PBEsol predicts that wurtzite MnN (+2% biaxial strain in the (0001) plane, other dimensions held) has a net spin moment of 0.65 Bohr magnetons per atom. LAK gives LaMnSi2 (lanthanum manganese silicide) [Cmcm] (+3.6% biaxial strain in the (100) plane, other dimensions held) a net spin moment of 0.86 Bohr magnetons per atom. In the lab, unstrained LaMnSi2 (Cmcm) shows a saturation moment per atom of 0.45 μB (powder, 4.2 K, magnetisation extrapolated to infinite field). r²SCAN gives Cu2FeSnSe4 (copper iron tin selenide) [I-42m] (remark: not the ground state) a net spin moment of 0.48 Bohr magnetons per atom. PBE gives Cs2Ni2Cl3I3 [Cm] (+1% uniaxial strain along [001], other dimensions held) a net spin moment of 0.40 Bohr magnetons per atom. PBEsol gives K2CoPtF6 (potassium cobalt platinum fluoride) [P4/mmm] (remark: doubtful: a missing or small moment may come from starting with too little spin, or none) a net spin moment of 0.25 Bohr magnetons per atom. PBEsol gives TaCrC2 (tantalum chromium carbide) [R-3m] (on the lattice of TaWC2) a net spin moment of 0.46 Bohr magnetons per atom. HSE06 predicts that CrAlO2Cl2 [Pmm2] (-1.5% uniaxial strain along [010]) has a net spin moment of 0.50 Bohr magnetons per atom. PBE+U predicts that Bi3Mn2FeO9 (bismuth manganese iron oxide) [C2/m] has a net spin moment of 0.87 Bohr magnetons per atom. PBEsol gives TaMnB2 (tantalum manganese boride) [Amm2] (on the lattice of VMnB2) a net spin moment of 0.28 Bohr magnetons per atom. LDA gives Co2RhNiP2 (cobalt rhodium nickel phosphide) [P-62m] a net spin moment of 0.03 Bohr magnetons per atom. HSE06 predicts that a freestanding sheet of RuFeBr6 (ruthenium iron bromide) (-1.6% biaxial strain in its plane) (remark: doubtful) has a net spin moment of 0.50 Bohr magnetons per atom. PBEsol predicts that intermetallic CoAl2 [P-3m1] (at 8 GPa) has a net spin moment of 0.10 Bohr magnetons per atom. PBE0 gives AgFeC2O6 [R-3] (-3% uniaxial strain along [0001]) (remark: not the ground state) a net spin moment of 0.50 Bohr magnetons per atom. HSE06 predicts that a freestanding sheet of VSnSe4 (vanadium tin selenide) (+1% uniaxial strain in its plane, at right angles to a shortest lattice vector) (remark: doubtful) has a net spin moment of 0.19 Bohr magnetons per atom. optB88-vdW gives CuF2 (copper fluoride) [Pbca] (+1% uniaxial strain along [100]) a net spin moment of 0.00 Bohr magnetons per atom. PBE+U gives Mn2FeP2O8 [P21/c] a net spin moment of 0.00 Bohr magnetons per atom.